## BaTiSe3 (P3m1)
hybrid DFT (HSE06) results
computed minimum vertical band gap: 1.274 eV
measured: BaTiSe3 (P31c): band gap 0.2 eV (lowest absorption edge in polarised infrared transmission)

## tetragonal AuAlGeSe4 (#82), at the lattice parameters of AuAlSiSe4
TASK results
computed minimum vertical band gap: 1.890 eV

## scheelite-type BaWO4 (I41/a)
hybrid DFT (HSE06) results
computed minimum vertical band gap: 6.379 eV

## CaNiF6 (R-3), +3.6% biaxial strain in the (11-20) plane, other dimensions held
DFT-LDA results
computed minimum vertical band gap: 1.531 eV